alpha-lithium aluminium oxide(11-20) surface (space group R-3m, #166), 8.5 Å thick film by r²SCAN -> ionization energy 6.16 eV
Cs2Au2Br3Cl3 (space group Fmm2), (110) surface, 16.1 Å film by GGA-PBE (remark: doubtful: the k-mesh, or the interpolation on it, may be too coarse) -> ionization energy 6.42 eV
TiWO5(100) surface (space group Pmn21, #31), 7.6 Å thick film by GGA-PBE -> ionization energy 6.70 eV
wolframite-type scandium orthotantalate(001) surface, 10.2 Å thick film by GGA-PBEsol -> ionization energy 6.74 eV
rhombohedral germanium(II) telluride(11-20) surface, 10.6 Å thick film by r²SCAN -> ionization energy 4.99 eV
ordered Hf0.5Zr0.5O2(001) surface (space group P21/m, #11), 21.4 Å thick film by RPBE (remark: doubtful: the cells may differ in a second way, such as a distortion that only some of them made, so their differences needn't come from the stated change) -> ionization energy 5.52 eV
SnSb2Se2Te2 (space group R3m), sheet, 2 layers by r2SCAN+rVV10 (remark: doubtful) -> ionization energy 5.18 eV
ordered CdS0.5Se0.5(11-20) surface (space group R3m, #160), 6.3 Å thick film by GGA-PBEsol -> ionization energy 5.75 eV
In2Ga2P3Bi(010) surface (space group Cm, #8), 10.2 Å thick film by GGA-PBEsol -> ionization energy 4.70 eV
CdHgSSe (space group P3m1), (11-20) surface, 4.3 Å film by GGA-PBE -> ionization energy 5.81 eV
α-titanium(III) bromide, sheet, 1L nanosheet by r2SCAN+rVV10 (remark: doubtful: the cells may be in different spin or electronic states, so their differences needn't come from the stated change) -> ionization energy 5.50 eV
Ga2NAs(11-20) surface (space group R3m, #160), 3.6 Å thick film by PBE+D3(BJ) -> ionization energy 4.56 eV
AlBN2(11-20) surface (space group P3m1, #156), 5.7 Å thick film by r2SCAN+rVV10 -> ionization energy 5.31 eV
Pb3STe2(100) surface (space group I4/mmm, #139), 11.1 Å thick film by r²SCAN -> ionization energy 4.53 eV
3R-tungsten(IV) sulfide (space group R3m, #160), sheet, 1L nanosheet by GGA-PBE -> ionization energy 5.67 eV; vs measured: WS2 (R3m): ionisation energy 5.74 eV (film, 1 layer)
zinc-blende GaAs (space group F-43m), (110) surface, 16.0 Å film by AM05 -> ionization energy 4.78 eV; vs measured: ionisation energy 5.4 eV (single crystal, (110) face, cleaved surface, photoelectric yield spectra)
ordered GaAs0.5Sb0.5(11-20) surface (space group P3m1, #156), 8.4 Å thick film by HSE06+D4 -> ionization energy 5.28 eV
GaAl2Sb3(11-20) surface (space group P3m1, #156), 4.4 Å thick film by GGA-PBE -> ionization energy 5.02 eV
ordered GeS0.5Se0.5, neutral vacancy on the selenium sublattice (V_Se) in a sheet, 32-atom supercell by HSE06@PBE -> ionization energy 4.61 eV
Al3Sb2P (space group Cmc21), (100) surface, 12.5 Å film by HSE -> ionization energy 5.58 eV
BiSbSeTe2 (space group R3m), sheet, 1 layer by HSE (remark: doubtful) -> ionization energy 5.47 eV
Bi2Te2S (space group R3m, #160), sheet, thickness of 2 layers by LDA (remark: doubtful) -> ionization energy 4.82 eV
MoSeTe (space group P-3m1, #164), sheet, thickness of 2 layers by HSE06@PBE -> ionization energy 5.56 eV
B1 common salt(110) surface, 12.1 Å thick film by GGA-PBE -> ionization energy 6.29 eV; vs measured: NaCl (Fm-3m): ionisation energy 8.54 eV (photoelectric threshold)